- BaEr$_2$ZnO$_5$ (space group Pnma, no. 62): revPBE unit-cell edge length a 12.409 Å, length of lattice vector b 5.747 Å, unit cell dimension c 7.144 Å [experimental value: a = 12.262, b = 5.681, c = 7.032 Å (diffraction, on the paper's own axes)]
- W$_5$B$_{21}$ (space group P6$_3$/m, no. 176): BEEF-vdW unit-cell edge length a 8.995 Å, unit cell dimension c 6.373 Å
- RuO2 (space group Pa-3): rVV10 unit-cell edge length a 4.914 Å [experimental value: a = 4.859 Å (time-of-flight neutron powder diffraction)]
- YAu3 (space group Pmmn): LDA unit-cell edge length a 4.927 Å, length of lattice vector b 5.982 Å, unit cell dimension c 5.046 Å
- NbF$_5$ (niobium pentafluoride) (space group C2/m, no. 12): r2SCAN+D4 unit-cell edge length a 9.482 Å, length of lattice vector b 14.311 Å, unit cell dimension c 4.955 Å, unit-cell angle β 98.10 ° [experimental value: a = 9.486, b = 14.297, c = 4.989 Å (single crystal, 100 K, single-crystal XRD, on the paper's own axes)]
- B2 TiRu (space group Pm-3m): optB86b-vdW unit-cell edge length a 3.061 Å [experimental value: a = 3.06 Å]
- zinc-blende CdS (space group F-43m): HSE06 unit-cell edge length a 5.887 Å [experimental value: a = 5.82 Å (zincblende, synthetic)]
- face-centered cubic strontium: HSE06 unit-cell edge length a 6.112 Å [experimental value: a = 6.075 Å (fcc, 293 K)]